Computed values

When LiMgAs (space group F-43m) (temperature: 300) is calculated with Boltzmann equation in PET-MAD (on a structure that the potential relaxed and DFT didn't), the average κL at 300 K (MLIP, BTE) is 12.20 W/m·K, the lattice contribution to the thermal conductivity at 300 K, maximum over all directions (Boltzmann transport, machine-learnt potential) is 12.20 W/m·K, the lattice thermal conductivity along the least conductive direction at 300 K (BTE, machine-learned potential) is 12.2 W/m·K, the ratio of largest to smallest principal lattice thermal conductivity at 300 K from the phonon Boltzmann equation with a machine-learnt potential is 1.00, the Tr(κL)/3 of the isotope-pure crystal at 300 K from the phonon Boltzmann equation with an ML interatomic potential is 12.40 W/m·K and the mean frequency-normalised phonon linewidth at 300 K from MLIP-based Boltzmann transport is 1.3 %.

We ran Boltzmann equation in PET-MAD (on a structure that the potential relaxed and DFT didn't) on half-Heusler LiMgBi (space group F-43m) (temperature: 300) and found that its average κL at 300 K (MLIP, BTE) is 9.50 W/m·K, its lattice contribution to the thermal conductivity at 300 K, maximum over all directions (Boltzmann transport, machine-learnt potential) is 9.50 W/m·K, its lattice thermal conductivity along the least conductive direction at 300 K (BTE, machine-learned potential) is 9.50 W/m·K, its ratio of largest to smallest principal lattice thermal conductivity at 300 K from the phonon Boltzmann equation with a machine-learnt potential is 1.00, its Tr(κL)/3 of the isotope-pure crystal at 300 K from the phonon Boltzmann equation with an ML interatomic potential is 9.60 W/m·K and its mean frequency-normalised phonon linewidth at 300 K from MLIP-based Boltzmann transport is 1.7 %. In experiments on it, the thermal conductivity is 5.2 W/(m K) (single crystal, 300 K, thermal transport on a homemade instrument).

We ran Boltzmann equation in PET-MAD (on a structure that the potential relaxed and DFT didn't) on NaLiS (space group P4/nmm) (temperature: 300) and found that its average κL at 300 K (MLIP, BTE) is 3.90 W/m·K, its lattice contribution to the thermal conductivity at 300 K, maximum over all directions (Boltzmann transport, machine-learnt potential) is 4.10 W/m·K, its lattice thermal conductivity along the least conductive direction at 300 K (BTE, machine-learned potential) is 3.60 W/m·K, its ratio of largest to smallest principal lattice thermal conductivity at 300 K from the phonon Boltzmann equation with a machine-learnt potential is 1.15, its Tr(κL)/3 of the isotope-pure crystal at 300 K from the phonon Boltzmann equation with an ML interatomic potential is 4.00 W/m·K and its mean frequency-normalised phonon linewidth at 300 K from MLIP-based Boltzmann transport is 3.0 %.